First-principles data

DFT (r2SCAN) predicts that AuCa6SiN2 in Fm-3m has a crystal density of 3.711 g/cc, a mean distance to the closest neighbouring atom of 2.597 Å, a lattice parameter a of 9.595 Å and a ⟨d_NN⟩ (Au site, 12-fold coordination) of 3.392 Å. DFT-PBEsol gives Al2IrLi in Fm-3m a crystal density of 7.805 g/cc, a mean distance to the closest neighbouring atom of 2.596 Å, a lattice parameter a of 5.995 Å and a ⟨d_NN⟩ (Ir site, 8-fold coordination) of 2.596 Å. When it is measured, a = 6.006 Å (diffraction). rev-vdW-DF2 predicts that Pb3AsPO8 in R3m has a crystal density of 7.724 g/cc, a mean distance to the closest neighbouring atom of 1.822 Å, a lattice parameter a of 5.591 Å, a cell parameter along the c axis of 20.38 Å and a ⟨d_NN⟩ (As site, 4-fold coordination) of 1.717 Å. rev-vdW-DF2 gives Ge2Sn5C5 in P3m1 a crystal density of 6.565 g/cc, a mean distance to the closest neighbouring atom of 2.305 Å, a lattice parameter a of 3.201 Å, a cell parameter along the c axis of 22.77 Å and an avg. 1NN shell distance (Sn site) of 2.918 Å. DFT-PBEsol predicts that barium titanium sulfide (BaTiS3) in P4mm has a crystal density of 4.297 g/cc, a mean distance to the closest neighbouring atom of 2.534 Å, a lattice parameter a of 4.759 Å, a cell parameter along the c axis of 4.800 Å and a shortest Ti–X distance (X any atom) of 2.273 Å. DFT (r2SCAN) predicts that Ti3NbSi4 in Pmmm has a crystal density of 4.908 g/cc, a mean distance to the closest neighbouring atom of 2.609 Å, a lattice parameter a of 3.580 Å, a b of 3.795 Å, a cell parameter along the c axis of 8.687 Å and a ⟨d_NN⟩ (Nb site, 12-fold coordination) of 2.795 Å. DFT-PBEsol gives PbGeSSe in Pmc21 a crystal density of 6.912 g/cc, a mean distance to the closest neighbouring atom of 2.532 Å, a lattice parameter a of 4.018 Å, a b of 4.166 Å, a cell parameter along the c axis of 11.22 Å and a ⟨d_NN⟩ (Pb site, 3-fold coordination) of 2.885 Å. rVV10 gives AlB3As4 in C2/m a crystal density of 3.946 g/cc, a mean distance to the closest neighbouring atom of 2.031 Å, a lattice parameter a of 12.02 Å, a b of 6.967 Å, a cell parameter along the c axis of 9.276 Å and a β (conventional cell) of 128.9 degrees.